First-principles data

crystal, space group, system, lab value, theory, remark, result
Th₄GeTeSe₂, No. 123, -, -, r²SCAN+rVV10, -, elastic shear modulus 35 GPa; elastic modulus 93 GPa
columbite-type zinc metavanadate, -, -, "ZnV2O6 (monoclinic ambient phase, C2/m): bulk modulus = 129 GPa (300 K, high-pressure synchrotron powder XRD)", DFT-r2SCAN, -, incompressibility 161 GPa
CAsOF₇, No. 2, -, -, DFT-HSE06, -, calculated lowest direct bandgap 7.44 eV
bismuth niobate (BiNbO₄), No. 15, -, "BiNbO4 (P-1): band gap = 3.36 eV (powder, diffuse reflectance)", DFT-HSE06, -, calculated lowest direct bandgap 3.76 eV
HfSnO₃, No. 148, carriers: holes, -, "PBEsol, with HSE06's band energies", -, "acoustic-phonon contribution to the hole resistivity, to the nearest 5% 0.00 %; hole density-of-states effective mass (HSE06 bands) 0.55 m₀"
cubic aluminum nitride, No. 216, temperature: 300, "AlN (hexagonal, P63mc): thermal conductivity = 285 W/(m K)", DFT-HSE06, -, "BTE-calculated κ_latt in the direction of easiest heat flow at 300 K (DFT-HSE06) 313.47 W m-1 K-1; average isotopically pure lattice thermal conductivity at 300 K (BTE, HSE06) 313.79 W m-1 K-1; relative contribution of four-phonon processes to the scattering of heat-carrying modes at 300 K, from the Boltzmann transport equation with HSE06 2.0 %; mean free path above which phonons carry half of the heat at 300 K (Boltzmann transport, HSE06) 168.2 nm; lattice thermal conductivity κa at 300 K (Boltzmann transport, HSE06 hybrid functional) 313.47 W m-1 K-1; lattice thermal conductivity along the b axis at 300 K from the Boltzmann transport equation with HSE06 313.47 W m-1 K-1"
KTlSc₄Te₈, No. 12, -, -, DFT-PBEsol, -, total magnetic moment per atom 0.0 μB/atom
Cu2Ti3Nb2O12, C2, -, -, DFT-HSE06, without LO-TO splitting, top zone-centre optical mode 939 cm-1